Simulation summary

orthorhombic PtFeB (Fmmm), on the lattice of FeCoB / DFT-LDA / magnetization M: 0.3 Bohr magnetons per atom
rhombohedral Ti2NiCoO6 (R3), +6.75% shear strain between [1-100] and [11-20] / DFT (PBE) / magnetization M: 0.5 Bohr magnetons per atom
monoclinic FeKSe2 (C2/c), +1.5% biaxial strain in the (001) plane, other dimensions held / DFT-LDA / magnetization M: 0.0 Bohr magnetons per atom
cubic perovskite CoSrO3, +0.5% biaxial strain in the (001) plane / DFT (PBEsol) / magnetization M: 0.5 Bohr magnetons per atom; vs lab value: unstrained CoSrO3 (cubic perovskite, Pm-3m): saturation moment per atom 0.5 μB
VFeB (Pmma) / DFT (PBE) / magnetization M: 0.0 Bohr magnetons per atom
cubic Co2Ta (Fd-3m), +1% biaxial strain in the (111) plane, other dimensions held / DFT-LDA / magnetization M: 0.2 Bohr magnetons per atom
rhombohedral CuGaInO4 (R3m) / PW91 / magnetization M: 0.1 Bohr magnetons per atom
monoclinic CoMn3B4 (Pm) / DFT (PBE) / magnetization M: 0.7 Bohr magnetons per atom
CsTiCl3 (P63/mmc), -1.5% biaxial strain in the (0001) plane / DFT (PBE) (remark: doubtful: the k-mesh, or the interpolation on it, may be too coarse) / magnetization M: 0.2 Bohr magnetons per atom
rhombohedral FeBaC2O6 (R-3c) / PBE+U / magnetization M: 0.4 Bohr magnetons per atom
bcc Fe / DFT (PBEsol) / magnetization M: 2.1 Bohr magnetons per atom; vs lab value: saturation moment per atom 2.218 μB
trigonal Co3Fe (P-3m1), P-3m1 order with 25% unlike pairs / DFT (PBE) / magnetization M: 1.8 Bohr magnetons per atom
tetragonal Co3Fe13 (P4/mmm) / r2SCAN meta-GGA / magnetization M: 2.5 Bohr magnetons per atom
tetragonal Ga2Co3Ir2Fe3 (P4mm) / DFT-LDA / magnetization M: 1.4 Bohr magnetons per atom
cubic SnAgCo2 (Fm-3m) / RPBE (remark: not the ground state) / magnetization M: 0.5 Bohr magnetons per atom
rhombohedral AlVO3 (R3c), spins alternating (0001) planes / DFT (PBE) / magnetization M: 0.0 Bohr magnetons per atom
B2 PdMn (Pm-3m), -2% uniaxial strain along [001] / DFT (PBEsol) / magnetization M: 0.0 Bohr magnetons per atom
orthorhombic Cu7MnAs4 (Amm2), on the lattice of MnCu7Sb4 / DFT (PBE) / magnetization M: 0.3 Bohr magnetons per atom
trigonal PtSnVSe6 (P3m1), +0.5% uniaxial strain along [11-20] / DFT-LDA / magnetization M: 0.1 Bohr magnetons per atom
orthorhombic NiPtCoAl (Pmmm) / DFT (PBEsol) / magnetization M: 0.4 Bohr magnetons per atom
tetragonal CoV9C6 (I4/m) / DFT (PBE) / magnetization M: 0.0 Bohr magnetons per atom
orthorhombic NiCuSr4O6 (Cmcm) / PBE+U / magnetization M: 0.0 Bohr magnetons per atom
Au2CdMnCl6 (R3) / HSE03 / magnetization M: 0.5 Bohr magnetons per atom
trigonal RePtW2S8 (P3m1) / r²SCAN+D3(BJ) / magnetization M: 0.1 Bohr magnetons per atom